DFT results

crystal; symmetry; case; theory; remark; result; expt.
Li2CaGeO4; I-42m, no. 121; (001) in-plane biaxial strain of -0.5%; r2SCAN+rVV10; -; effective mass of electrons 0.48 m_0; -
ScGaP2O8; P-4; +2% biaxial strain in the (001) plane, other dimensions held; DFT (PBE); doubtful; hole conductivity effective mass (directional harmonic mean) 4.553 m_0; -
NaCuO2; Cmc21, no. 36; -; DFT (r2SCAN); -; "volumetric mass density 4.183 g/cm³; mean nearest-neighbour distance 1.949 Å; lattice parameter along the a axis 2.740 Å; unit cell dimension b 11.65 Å; c-axis lattice parameter 5.899 Å; shortest interatomic distance involving Cu 1.833 Å"; -
Li2CoMn3O8; R3m, no. 160; (0001) in-plane biaxial strain of +1%; BLYP+U; -; total magnetic moment per atom 0.4 μB per atom; -
stishovite (SiO2); -; -; DFT (r2SCAN); -; calculated E_gap 6.5 eV; optical gap 8.75 eV (single crystal, 290 K, optical absorption threshold)
InS; I4/mcm, no. 140; uniaxial strain ε = +1.5% along [001]; HSE06@PBE; -; calculated E_gap 0.8 eV; unstrained InS (β, orthorhombic, Pnnm): band gap 2.07 eV (indirect)
LaZnPO; P4/nmm; -; SevenNet-0+D3(BJ) (machine-learned potential); -; volume 17 Å³/atom; -
W3Co2Ni; P-3m1, no. 164; -; SevenNet-0 (machine-learned potential); -; lowest ω_opt(Γ) (< 0 if imaginary) 56.33 cm^-1; -
Mg2ScTa; Pmm2, no. 25; (001) biaxial strain, ε∥ = +2.4%, ε⊥ = 0; DFT (LDA); -; "density of states N(E) averaged over approximately EF ± 0.2 eV 0.907 states/eV per atom; strain energy 11.68 meV per atom; average in-plane normal stress (+ tensile, − compressive) 3.876 GPa"; -
ordered Sn0.3Ge0.4Si0.3; R3m, no. 160; +3.6% shear deformation between [1-100] and [0001]; DFT (PBE); -; "strain energy 3.606 meV per atom; tangential stress 1.200 GPa"; -
HfS3; P21/m, no. 11; (001) in-plane biaxial strain of +4.5%; GW (G0W0@PBE); -; calculated E_gap 2.1 eV; unstrained HfS3 (ZrSe3 type, P21/m): optical gap 2.8 eV (optical absorption)
WSeTe; -; two-dimensional crystal; DFT (LDA); doubtful; E_vac − E_CBM 4.1 eV; -